formula, symmetry, system, functional, remark, energy of formation [eV per atom], measured
rhombohedral GeHf2O8Zr, No. 160, -, DFT-PBE, -, -2.8, -
wurtzite boron nitride, -, -, PET-MAD-S 1.6 (machine-learned potential), doubtful: it includes the strain energy of another functional's geometry, -1.3, "formation enthalpy -263.2 kJ/mol (powder, 298.15 K, fluorine bomb calorimetry)"
hexagonal AlCHfNb, No. 187, ordered P-6m2 structure with 33% unlike-atom pairs, RPBE, doubtful: it includes the strain energy of another functional's geometry, -0.7, -
tetragonal Al2CoRu, No. 99, -, DFT-PBEsol, -, -0.6, -
monoclinic S2SnSr, No. 14, -, SevenNet-0 (machine-learned potential), -, -1.3, -
Mn6PtNiN2, P4/mmm, -, DFT (LDA), -, -0.4, -
cubic GaInSb2, No. 216, -, DFT-PBEsol, -, -0.1, -
Fe2Co2PdNi, Cm, -, DFT (LDA), -, 0.0, -
Zr6TiTe2, P-62m, -, MACE-MPA-0 (machine-learned potential), -, -0.5, -
orthorhombic CuIn3, No. 71, -, DFT-PBEsol, -, 0.1, -
monoclinic Ga5InTe6, No. 8, -, r2SCAN+D3(BJ), -, -0.4, -
hexagonal As2BiCu3P, No. 187, -, DFT (LDA), -, 0.6, -
tetragonal CuPbSe2, No. 123, -, MACE-MPA-0 (machine-learned potential), -, -0.1, -
rhombohedral C2N3Zr5, No. 166, -, PET-OMat-S (machine-learned potential), -, -1.5, -
monoclinic BGaN4Sc2, No. 6, -, PET-OMat-S (machine-learned potential), -, -1.1, -
orthorhombic CdHg3MgTe5, No. 44, -, DFT (LDA), -, -0.3, -
monoclinic Al3GaIn2N6, No. 8, -, DFT-PBEsol, -, -0.8, -
tetragonal O6Sr2TiZr, No. 124, -, DFT-r2SCAN, doubtful: it includes the strain energy of another functional's geometry, -3.5, -
tetragonal Al8Co4Nd, No. 139, -, DFT-PBE, -, -0.5, -
orthorhombic CoFe7, No. 71, -, DFT-PBEsol, -, 0.0, -
PbSnPAs, R3m, -, revPBE+D3(BJ), -, 0.2, -
trigonal Al2PdSi2, No. 164, -, DFT-PBE, doubtful: it includes the strain energy of another functional's geometry, 0.0, -
hexagonal Sb2VW, No. 187, -, rSCAN, -, 0.3, -
hexagonal tantalum monoarsenide, No. 186, -, DFT-PBE, doubtful: it includes the strain energy of another functional's geometry, 0.2, -